[PBEsol] rock-salt YS (Fm-3m), +2% uniaxial strain along [110]: minimum optical phonon frequency ω_min at the Γ point (imaginary modes negative) = 292.3 1/cm, average distance an electron travels between collisions at room temperature = 5.075 nm
[PBEsol] fluorite-type PtGa2 (Fm-3m), -1% biaxial strain in the (110) plane: total EPC strength λ = 0.665, average distance an electron travels between collisions at room temperature = 7.742 nm
[LDA] Ga2AlP2Sb (I-4m2): elastic stiffness coefficient c13 = 57.48 GPa, elastic stiffness coefficient c33 = 112.6 GPa, elastic stiffness coefficient c44 = 52.76 GPa, Poisson's ratio (Hill) = 0.268, Vickers hardness (empirical model) = 6.427 GPa, polycrystalline longitudinal elastic wave velocity vl = 5.570 km s⁻¹
[PBEsol] Rb (Im-3m), -1.6% biaxial strain in the (001) plane (remark: doubtful: the k-mesh, or the interpolation on it, may be too coarse): V/N = 87.3 Å^3/atom [measured: unstrained Rb (Im-3m): volume 88.37 Å³/atom (77 K, diffraction)]
[PBEsol] hexagonal close-packed Re, +3% biaxial strain in the (10-10) plane, other dimensions held (remark: without LO-TO splitting): highest Γ-point phonon frequency = 112 1/cm
[r2SCAN] Y2C (yttrium carbide) (R-3m): average DOS within approximately ±0.2 eV of the Fermi level = 0.772 states/eV per atom, Fermi velocity averaged over the Fermi surface = 2.290 10⁵ m/s, ħω_p (directional average) = 2.307 eV, intraband plasma frequency ωp (E ∥ ab) = 2.647 eV, intraband plasma frequency ωp (E ∥ c) = 1.400 eV, (ρλ)_avg over directions = 21.57 10⁻¹⁶ Ω m²
[PBEsol] CaMg2As2 (P-3m1): ρ = 3.452 g/cm^3, mean NN distance = 2.722 angstrom, unit cell dimension a = 4.338 angstrom, c lattice constant = 7.041 angstrom, As–neighbour distance averaged over the 7 closest atoms = 2.828 angstrom [measured: density 3.4 g/cm³ (Al2CaSi2 type, X-ray density), a = 4.34, c = 7.13 Å (Al2CaSi2 type, X-ray diffraction)]
[EAM (force field)] L10 AgPd (P4/mmm): V/N = 15.7 Å^3/atom
[PBE+D3] K4ZnAsP (R3m): K0 = 18 GPa
[HSE06@PBE] K3P (potassium phosphide) (Fm-3m): computed energy band gap = 1.69 eV
[PET-OMAD-S (machine-learned potential)] half-Heusler LiZnAs (F-43m): polycrystalline shear modulus in the Voigt-Reuss-Hill approximation = 41.46 GPa, Hill Young's modulus EH = 100.3 GPa, elastic stiffness coefficient c11 = 103.3 GPa, elastic stiffness coefficient c12 = 34.75 GPa, elastic stiffness coefficient c44 = 47.07 GPa, highest zone-center phonon frequency of the computed cell = 364.7 1/cm
[r2SCAN] Ta3VC4 (tantalum vanadium carbide) (Cmmm), on the lattice of Ta3NbC4: computed energy band gap = 0.00 eV